Computed values

r2SCAN+rVV10 run on tetragonal BiOCl finished: volume = 19 Å³/atom [measured: volume = 18.52 Å³/atom (diffraction)]
LDA run on blue vitriol (CuSO4·5H2O) finished: spin moment of Cu = 0.67 μB
PBEsol-1/2 run on livingstonite (HgSb4S8), on the r2SCAN+rVV10 structure finished: calculated least direct gap = 2.09 eV
PBE run on CsTi3Bi5 in P6/mmm finished: formation energy = -0.3 eV/atom
PET-OMATPES (a learned potential that was trained on r2SCAN), at its own relaxed structure and not DFT's run on HgCl in No. 139 finished: volume = 28 Å³/atom [measured: volume = 27.35 Å³/atom (diffraction)]
MS2 run on α-Zn3P2 in No. 137 finished: formation energy = -0.1 eV/atom [measured: formation enthalpy = -160 kJ/mol (298 K, thermochemical tables)]
vdW-DF-cx run on Mg2Pb in Fm-3m finished: volume = 27 Å³/atom [measured: volume = 26.38 Å³/atom (293 K, diffraction)]
HSE06 run on Ca4PrO(BO3)3 in Cm finished: formation energy = -3.1 eV/atom
PBEsol with ACBN0's U's run on Nd2Te3 in No. 62, on the r2SCAN+rVV10 structure (remark: 4f levels left out) finished: calculated band gap = 0.4 eV [measured: Nd2Te3 (phase not stated): band gap = 0.8 eV]
PBE+D3 run on L12 HfRh3 finished: magnetic moment = 0.0 μB/atom
vdW-DF3-opt2 run on MgCu2-type CeAl2 finished: formation energy = -0.4 eV/atom [measured: formation enthalpy = -150 kJ/mol (powder, 300 K, direct isoperibol calorimetry)]
PBE run on Ba3NiTa2O9 in No. 164 finished: spin moment of Ni = 1.60 μB